{"compound": "C5H5NS", "space_group": "P21/c", "method": "r2SCAN with spin–orbit coupling", "r2SCAN Eg w/ SOC [eV]": 2.54}
{"compound": "Cs8P2S", "space_group": "Immm", "method": "r2SCAN with spin–orbit coupling", "r2SCAN Eg w/ SOC [eV]": 0.80}
{"compound": "K1 Pd1 Rb1 Se2", "space_group": "Imm2", "method": "r2SCAN with spin–orbit coupling", "r2SCAN Eg w/ SOC [eV]": 1.10}
{"compound": "In1 Na1 P2 Rb2", "space_group": "Ibam", "method": "r2SCAN with spin–orbit coupling", "r2SCAN Eg w/ SOC [eV]": 1.54}
{"compound": "Bi1 Ca2 Cl8 Tl1", "space_group": "P2/m", "method": "r2SCAN with spin–orbit coupling", "r2SCAN Eg w/ SOC [eV]": 2.07}
{"compound": "Ce1 Cl2 Cs2 I4", "space_group": "C2/m", "method": "r2SCAN with spin–orbit coupling", "r2SCAN Eg w/ SOC [eV]": 0.86}
{"compound": "H2 O8 S2 Zn1", "space_group": "P21/c", "method": "r2SCAN with spin–orbit coupling", "r2SCAN Eg w/ SOC [eV]": 5.77}
{"compound": "Ca12 F1 K1 O26 S2 Si4", "space_group": "R-3m", "method": "r2SCAN with spin–orbit coupling", "r2SCAN Eg w/ SOC [eV]": 4.97}
{"compound": "CsRbTiBr6", "space_group": "P312", "method": "r2SCAN with spin–orbit coupling", "r2SCAN Eg w/ SOC [eV]": 1.92}
{"compound": "monoclinic TlGaSe2", "method": "r2SCAN with spin–orbit coupling", "r2SCAN Eg w/ SOC [eV]": 1.33, "measured": "band gap 1.93 eV (indirect)"}
{"compound": "S8 Ta1 Tl6 V1", "space_group": "P-43m", "method": "r2SCAN with spin–orbit coupling", "r2SCAN Eg w/ SOC [eV]": 2.11}
{"compound": "C9H9NNaO7PS", "space_group": "P-1", "method": "r2SCAN with spin–orbit coupling", "r2SCAN Eg w/ SOC [eV]": 2.09}
{"compound": "Pb5Zr3Ti2O15", "space_group": "R3m", "method": "r2SCAN with spin–orbit coupling", "r2SCAN Eg w/ SOC [eV]": 2.96}
{"compound": "Hg1 K2 Na2 Sb2", "space_group": "R-3m", "method": "r2SCAN with spin–orbit coupling", "r2SCAN Eg w/ SOC [eV]": 1.01}
{"compound": "C14H8S4", "space_group": "P-1", "method": "r2SCAN with spin–orbit coupling", "r2SCAN Eg w/ SOC [eV]": 2.03}
{"compound": "MgCrO4·11H2O", "space_group": "P-1", "method": "r2SCAN with spin–orbit coupling", "r2SCAN Eg w/ SOC [eV]": 3.45}
{"compound": "Ge3 Na2 P3", "space_group": "C2/m", "method": "r2SCAN with spin–orbit coupling", "r2SCAN Eg w/ SOC [eV]": 1.39}
{"compound": "Cd1 K2 O4 Pd1", "space_group": "P2/m", "method": "r2SCAN with spin–orbit coupling", "r2SCAN Eg w/ SOC [eV]": 0.40}
{"compound": "Ca1 Cd2 O3", "space_group": "P-3m1", "method": "r2SCAN with spin–orbit coupling", "r2SCAN Eg w/ SOC [eV]": 1.48}
{"compound": "Au1 I3 Rb1", "space_group": "C2/m", "method": "r2SCAN with spin–orbit coupling", "r2SCAN Eg w/ SOC [eV]": 0.51, "measured": "band gap 1.11 eV (distorted double perovskite, monoclinic, powder absorption spectroscopy)"}
{"compound": "Ba2 Se2 Te1", "space_group": "I4/mmm", "method": "r2SCAN with spin–orbit coupling", "r2SCAN Eg w/ SOC [eV]": 1.44}
{"compound": "Al3 F14 Na5", "space_group": "P4/mnc", "method": "r2SCAN with spin–orbit coupling", "r2SCAN Eg w/ SOC [eV]": 7.80}
{"compound": "TlPb2YBr8", "space_group": "P2/m", "method": "r2SCAN with spin–orbit coupling", "r2SCAN Eg w/ SOC [eV]": 2.42}
{"compound": "C26H38Ge2N4", "space_group": "P-1", "method": "r2SCAN with spin–orbit coupling", "r2SCAN Eg w/ SOC [eV]": 2.47}
{"compound": "ordered CdTe0.25S0.75", "space_group": "R3m", "method": "r2SCAN with spin–orbit coupling", "r2SCAN Eg w/ SOC [eV]": 0.00}
{"compound": "Ba3 Nb2 O18 P4", "space_group": "P-1", "method": "r2SCAN with spin–orbit coupling", "r2SCAN Eg w/ SOC [eV]": 3.71}
{"compound": "NbO(PO4)", "space_group": "Pna21", "method": "r2SCAN with spin–orbit coupling", "r2SCAN Eg w/ SOC [eV]": 2.90}
{"compound": "C11H12O6", "space_group": "P-1", "method": "r2SCAN with spin–orbit coupling", "r2SCAN Eg w/ SOC [eV]": 3.27}
{"compound": "Pt2 Rb1 Te3", "space_group": "R-3m", "method": "r2SCAN with spin–orbit coupling", "r2SCAN Eg w/ SOC [eV]": 0.50}
{"compound": "FrPaBr6", "space_group": "R-3m", "method": "r2SCAN with spin–orbit coupling", "r2SCAN Eg w/ SOC [eV]": 1.96}
{"compound": "ordered K0.5Li0.5CuSe", "space_group": "P-3m1", "method": "r2SCAN with spin–orbit coupling", "r2SCAN Eg w/ SOC [eV]": 0.78}
{"compound": "Ba10 Cl1 F4 N5", "space_group": "R-3m", "method": "r2SCAN with spin–orbit coupling", "r2SCAN Eg w/ SOC [eV]": 1.17}